When ThRu₂Si (thorium ruthenium silicide) (Cmcm) is calculated with r²SCAN+rVV10, the formation energy per atom is -0.73 eV atom⁻¹.

We ran r²SCAN+rVV10 on sodium tetratitanate (P1̄) and found that its calculated electronic band gap is 3.71 eV.

We ran r²SCAN+rVV10 on a (101) slab of GeLiNaO₄Zn (I4̄) and found that its surface energy γ is 1.24 J/m².

We ran r²SCAN+rVV10 on AsCaGe (Cmcm) and found that its density ρ is 4.15 g/cm3, its decomposition energy ΔE_d (compound minus competing phases) is 175 meV/atom, its cohesive energy is 3.80 eV atom⁻¹ and its density of states at the Fermi level is 0.23 per eV per atom.

We ran DFT-r2SCAN on molybdenum diarsenide (C2/m) and found that its magnetic moment per atom is 0.00 μ_B/atom.

Measurements on V2O3 (R-3c) find a volume of 9.86 Å³/atom (diffraction). We ran r²SCAN+rVV10 on corundum-type vanadium sesquioxide (R3̄c) and found that its average volume per atom is 9.8 A^3/atom.

We ran DFT-r2SCAN on a (111) slab of Zr₄NbGe₃ (zirconium niobium germanide) (I4/mcm) and found that its surface energy γ is 1.89 J/m².

When intermetallic Co₄Pt (I4/m) is calculated with DFT-r2SCAN, the density ρ is 12.05 g/cm3, the decomposition energy ΔE_d (compound minus competing phases) is 58 meV/atom, the cohesive energy is 4.95 eV atom⁻¹ and the density of states at the Fermi level is 0.92 per eV per atom.

In the lab, Y2Si2O7 (C2/m) shows a shear modulus of 65 GPa and a Young's modulus of 170 GPa. When delta-yttrium disilicate (Pnma) is calculated with DFT-r2SCAN, the G is 67 GPa and the Young's modulus is 169 GPa.

We ran r²SCAN+rVV10 on CoGa2S4 (I-4) and found that its average volume per atom is 20.3 A^3/atom.

When AsGa₂Ge₉Ta₆ (C2) is calculated with DFT-r2SCAN, the formation energy per atom is -0.23 eV atom⁻¹.

We ran r²SCAN (on a learned potential's structures, which DFT didn't relax again where its forces were small, with any size correction from that potential's own relaxations) on Ce₂ZrO₆ (cerium zirconium oxide) (Ccce) (ion: Cu, by: interstitial, directions: 1) (remark: here with no correction for the supercell's size) and found that its interstitial Cu migration barrier along the lowest-energy path is 1.43 eV.

When intermetallic Hf₄Ta₂Mo₄Pb₃ (P4/mmm) is calculated with DFT-r2SCAN, the density ρ is 12.90 g/cm3, the decomposition energy ΔE_d (compound minus competing phases) is 91 meV/atom, the cohesive energy is 5.63 eV atom⁻¹ and the density of states at the Fermi level is 0.72 per eV per atom.

When intermetallic Ba₂Mg₁₄Pt₈Cu₂₁ (R3̄m) is calculated with DFT-r2SCAN, the surface energy for the energetically favored orientation and termination is 0.14 J/m² and the work function Φ for the most stable facet and termination is 1.87 eV.

We ran DFT-r2SCAN on intermetallic ReOs₂Ir (Cmcm) and found that its average volume per atom is 14.2 A^3/atom.

We ran DFT-HSE06 on Ga₂O₇Si₂ (P2₁/c) and found that its calculated electronic band gap is 5.57 eV.